## Na2AsPS4 (space group P1)
r2SCAN+D3(BJ) results
hole conductivity effective mass (directional harmonic mean): 1.298 m_e

## NiCo2W (space group I4/mmm)
DFT-PBEsol results
density of states within about 0.2 eV of the Fermi energy: 1.177 states/eV per atom
average Fermi velocity: 2.194 10⁵ m/s
arithmetic mean of the Voigt and Reuss shear moduli: 135.8 GPa
E_Hill: 353.4 GPa
elastic constant C11: 406.9 GPa
elastic constant C12: 239.5 GPa

## In2Ba2O5 (space group Ima2)
MACE-MPA-0 (machine-learned potential) results
V/N: 17.8 Å^3/atom
expt.: volume 16.97 Å³/atom (diffraction)

## Mo2PbBaO8 (space group I-4)
RS-DDH results
theoretical bandgap: 5.12 eV